{"formula": "AlIn4GaS6", "case": "2D slab, cell parameters taken from AlIn4GaSe6", "xc": "DFT (PBEsol)", "remark": "doubtful", "electron affinity [eV]": 4.94}
{"formula": "Na2GeO3", "sg": "Cmc21", "case": "+3% biaxial strain in the (001) plane, other dimensions held", "xc": "DFT (PBEsol)", "hole mass (harmonic mean over directions) [m_e]": 3.388, "energy relative to the unstrained cell [meV/atom]": 10.27, "mean in-plane stress, positive in tension [GPa]": 3.667}
{"formula": "Ge2SeTe", "sg": "Pmn21", "case": "+3.38% shear strain between [001] and [010]", "xc": "DFT (LDA)", "energy relative to the unstrained cell [meV/atom]": 1.471, "shear stress [GPa]": 0.580, "hole mass (harmonic mean over directions) [m_e]": 0.251}
{"formula": "SrHf7", "sg": "Pmm2", "xc": "SevenNet-0 (machine-learned potential)", "remark": "doubtful: it relaxed to a cell whose proportions differ from the given one's by over 8%", "bulk modulus [GPa]": 81}
{"formula": "Al2GaP2As", "sg": "P3m1", "xc": "GW (G0W0@LDA)", "calculated band gap [eV]": 1.55}
{"formula": "Ru4Ir", "sg": "I4/mmm", "xc": "DFT (PBE)", "density of states within about 0.2 eV of the Fermi level [states/eV per atom]": 1.039, "Drude plasma energy (mean over directions) [eV]": 8.869, "Drude plasma energy (in the basal plane) [eV]": 9.198, "Drude plasma energy (along c) [eV]": 8.172, "resistivity times mean free path, ρλ (mean over directions) [10⁻¹⁶ Ω m²]": 4.418, "resistivity times mean free path, ρλ (in the basal plane) [10⁻¹⁶ Ω m²]": 4.045}
{"formula": "rubidium calcium fluoride (RbCaF3)", "sg": "Pm-3m", "observed": "volume 17.56 Å³/atom (diffraction)", "xc": "DFT (LDA)", "volume [Å³ per atom]": 16.5}
{"formula": "ordered AlAs0.75P0.25", "sg": "P-43m", "xc": "GFN1-xTB (tight binding)", "Vickers hardness (empirical estimate) [GPa]": 4.600, "longitudinal speed of sound in a polycrystal [km/s]": 5.596, "transverse speed of sound in a polycrystal [km/s]": 2.948, "elastic Debye temperature [K]": 352.7}
{"formula": "Hf3Ti2N5", "sg": "R-3m", "xc": "MACE-MPA-0 (machine-learned potential)", "volume [Å³ per atom]": 10.9}
{"formula": "AlBN2", "sg": "Cm", "case": "(001) plane strained biaxially by -1%", "xc": "PET-OMat-S (machine-learned potential)", "volume [Å³ per atom]": 8.7}
{"formula": "ordered PbS0.5Se0.5", "sg": "R-3m", "case": "(0001) plane strained biaxially by -1.5%", "xc": "PET-MAD-S 1.6 (machine-learned potential)", "energy relative to the unstrained cell [meV/atom]": 2.588, "mean in-plane stress, positive in tension [GPa]": -0.995}
{"formula": "MgCdS2", "sg": "R3m", "case": "+1.5% biaxial strain in the (10-10) plane", "xc": "DFT (PBEsol)", "lattice constant c [Å]": 20.12, "density [g/cm³]": 3.481, "mean distance to the nearest neighbour [Å]": 2.478, "shortest distance from Cd to its first shell of neighbours [Å]": 2.523, "longest distance from Cd to its first shell of neighbours [Å]": 2.538, "strain normal to the (10-10) plane [%]": -1.635}
{"formula": "HgZnSe2", "sg": "P3m1", "xc": "DFT (PBEsol)", "lowest optical phonon at the zone centre (negative if imaginary) [cm⁻¹]": 27.76}
{"formula": "Te3Cl2", "sg": "P21/c", "observed": "optical gap 1.3 eV (powder, diffuse reflectance)", "xc": "GLLB-SC", "calculated band gap [eV]": 2.16}
{"formula": "CdSnSiGeO7", "sg": "P1", "case": "uniaxial [010] strain of +2.4%, laterally clamped", "xc": "mBJ", "mean electron mass [electron masses]": 0.40}
{"formula": "YNbO4", "sg": "P2/c", "case": "+1% biaxial strain in the (010) plane", "observed": "unstrained YNbO4 (C2/c): band gap 4.1 eV (powder, absorption edge and luminescence excitation)", "xc": "DFT (PBEsol)", "calculated band gap [eV]": 3.37}
{"formula": "Te", "sg": "C2/m", "xc": "PBE+D3(BJ)", "shortest distance from Te to another atom [Å]": 3.128}
{"formula": "HfSSe", "sg": "P3m1", "case": "+4.5% shear strain between [1-100] and [0001]", "xc": "SevenNet-l3i5+D3(BJ) (machine-learned potential)", "remark": "without LO-TO splitting", "top optical phonon [cm⁻¹]": 318}
{"formula": "K2TaNbO6", "sg": "P4mm", "case": "uniaxial strain ∥ [100]: +0.75%", "xc": "GLLB-SC", "calculated smallest direct gap [eV]": 4.303}
{"formula": "Li4TaBiV2O12", "sg": "R3", "case": "(0001) biaxial strain, ε_∥ = +2.4%, ε_⊥ = 0", "xc": "r2SCANh", "remark": "doubtful: it includes the strain energy of another functional's geometry", "energy relative to the unstrained cell [meV/atom]": 11.11}
{"formula": "AlP3N4", "sg": "Pmm2", "xc": "PBE+D3(BJ)", "volume [Å³ per atom]": 11.3}
{"formula": "HfTa2NbC4", "sg": "Pmm2", "xc": "DFT (PBEsol)", "calculated band gap [eV]": 0.00}
{"formula": "ScPb2BiO6", "sg": "Imm2", "xc": "SevenNet-0 (machine-learned potential)", "energy of formation [eV per atom]": -1.64}
{"formula": "CaH12O6I2", "sg": "P321", "xc": "hybrid DFT (HSE06)", "calculated smallest direct gap [eV]": 4.539}
{"formula": "ordered Ga0.5Al0.5P", "sg": "Cm", "xc": "DFT (r2SCAN)", "remark": "doubtful", "mean electron mass [electron masses]": 0.31}
{"formula": "willemite-II Si3N4", "sg": "I-43d", "case": "+2.4% uniaxial strain along [111], other dimensions held", "observed": "Si3N4 (amorphous): electron mass 0.5 m_e (film, approximate value)", "xc": "DFT (PBE)", "remark": "doubtful", "mean electron mass [electron masses]": 0.76}
{"formula": "anatase-type zirconium dioxide", "observed": "ZrO2 (phase not stated): band gap 5.8 eV (indirect)", "xc": "DFT (PBE)", "calculated band gap [eV]": 3.91}
{"formula": "TaNb2CN2", "sg": "P-6m2", "xc": "PET-MAD-S 1.6 (machine-learned potential)", "energy of formation [eV per atom]": -1.09}
{"formula": "lanthanum tantalate (LaTaO4)", "sg": "P-4m2", "observed": "LaTaO4 (Cmc21): volume 13.70 Å³/atom (diffraction)", "xc": "MACE-MPA-0+D3(BJ) (machine-learned potential)", "volume [Å³ per atom]": 12.4}
{"formula": "AlBP2", "sg": "P-4m2", "xc": "hybrid DFT (HSE06)", "calculated smallest direct gap [eV]": 1.444}
{"formula": "Au4CoAgSn6", "sg": "P3m1", "xc": "PET-OMat-S (machine-learned potential)", "volume [Å³ per atom]": 22.6}
{"formula": "Ti3VO6", "sg": "R3", "xc": "DFT (PBEsol)", "remark": "doubtful", "density of states within about 0.2 eV of the Fermi level [states/eV per atom]": 0.277}